Calculated properties

Crystal  Space group  Case  Theory  Remark  Result  expt.
Sc4S3  Cmmm  -  PET-OMat-S (machine-learned potential)  -  formation energy per atom -1.62 eV atom⁻¹  -
Pt2Ge2TeSe  P21  -2% uniaxial strain along [010]  DFT-HSE06  -  calculated band-gap energy 0.63 eV  -
Ge₂SnSiO₈  Pmmm  -  GW (G₀W₀@PBEsol)  -  calculated direct band gap 3.772 eV  -
Ru₅Mo₃  P4/mmm  constrained to the W₅Mo₃ lattice  DFT-HSE06  -  calculated band-gap energy 0.00 eV  -
SrBi₂Se₆  P3̄1m  -  SevenNet-0 (machine-learned potential)  -  lowest ω_opt(Γ) (< 0 if imaginary) -94.71 cm⁻¹  -
MgCdGe  F4̄3m  ε_[111] = +2.25%, uniaxial  r2SCAN+D3(BJ)-ATM+SOC  -  atomic volume 21.9 Å^3/atom  -
Ru₃Ni  Imm2  -  vdW-DF3-opt1  -  calculated band-gap energy 0.00 eV  -
P₂S₃  P2₁/m  -  r2SCAN+D4  -  reflectance (589 nm) 53.23 %; real part of the complex refractive index at 589 nm 3.595; k at 589 nm 3.104; real part of the complex refractive index at 193 nm 1.656; k at 193 nm 1.792  -
B₆NP₅  Pmm2  (001) biaxial strain, ε = -3%  GFN1-xTB (tight binding)  -  m_h* (harmonic average over directions) 0.274 m_0; strain energy per atom 24.42 meV atom⁻¹; average in-plane stress (tensile positive) -12.53 GPa  -
NiVO₄  Imma  -  DFT-HSE06  -  maximum local spin moment 0.908 μ_B  -
Ca₄N₂BrI  R3̄m  -  DFT-r2SCAN  -  unit-cell edge length a 3.763 angstrom; lattice parameter c 42.40 angstrom; theoretical density 3.785 g/cm³; average nearest-neighbor distance 2.660 angstrom  -
Cd₂Al₂SiGeO₈F₂  C2  -  DFT-PBEsol  -  atomic volume 10.9 Å^3/atom  -
FeCo₂Ru₅  Cmmm  -  DFT-PBEsol  not the ground state  electronic DOS in a window of about ±0.2 eV centered on the Fermi energy 1.205 states/eV per atom; spin polarization near E_F 3.93 %; maximum local spin moment 1.726 μ_B  -
CaLaAuSSe₂  Cmcm  at p = 6 GPa  WC  -  calculated direct band gap 1.232 eV  -
ScInGa₂S₆  Imm2  -  DFT-PBEsol  -  lowest ω_opt(Γ) (< 0 if imaginary) -149.6 cm⁻¹  -
NbCu2  I4/mmm  on the lattice of MoCu2  DFT-PBEsol  -  bulk modulus K 225 GPa  -
AsNS₂Cl₆  Immm  constrained to the SbNS₂Cl₆ lattice  HSE06+D3  -  calculated band-gap energy 2.44 eV  -
Pb₄ZnS₂Se₃  R3̄m  -  DFT-r2SCAN  -  m_h* (harmonic average over directions) 0.157 m_0  -
TiTe₃Se  Ama2  -  SevenNet-l3i5 (machine-learned potential)  -  atomic volume 29.4 Å^3/atom  -
PdAlCl₆  P1̄  -  DFT-PBEsol  -  atomic volume 20.4 Å^3/atom  -
C₂₀H₁₇ClN₂O₄  P1  at p = 4 GPa  optB88-vdW  doubtful  m_h* (harmonic average over directions) 2.572 m_0  -
Sc₂Zn  I4/mmm  -  DFT-PBEsol  -  formation energy per atom -0.22 eV atom⁻¹  -
Ga₅AlSb₃As₃  P3m1  -  N12-SX  -  calculated band-gap energy 0.31 eV  -
Nb₃MoC₄  I4/mmm  -  r2SCAN+SOC  -  atomic volume 11.0 Å^3/atom  -
Ba4N2S  Fd-3m  -  r2SCAN-L  -  atomic volume 31.1 Å^3/atom  -
Th3P4-type La₃Te₄  -  ε_[110] = -1%, uniaxial  DFT-PBEsol  -  atomic volume 30.7 Å^3/atom  unstrained La3Te4 (I-43d): volume = 31.88 Å³/atom (diffraction)
ScPd₅Al₄  P4/mmm  -  DFT-r2SCAN  -  bulk modulus K 155 GPa  -
CdNi₂  Pnma  -  DFT-r2SCAN  -  bulk modulus K 147 GPa  -
VRuFeIn  F4̄3m  constrained to the TaRuFeIn lattice  DFT (LDA)  -  net spin moment 0.00 μB per atom  -
Hf₂MoS₆  R3̄  at p = 2 GPa  r2SCAN+D3(BJ)  -  net spin moment 0.22 μB per atom  -
Sn₃PbO₈  Immm  -  DFT-PBEsol  doubtful: the gap is so narrow that the bands may be crossed or inverted  calculated direct band gap 0.131 eV  -
NaAu₃VTe₄  P4̄3m  -  DFT-r2SCAN  -  formation energy per atom -0.30 eV atom⁻¹  -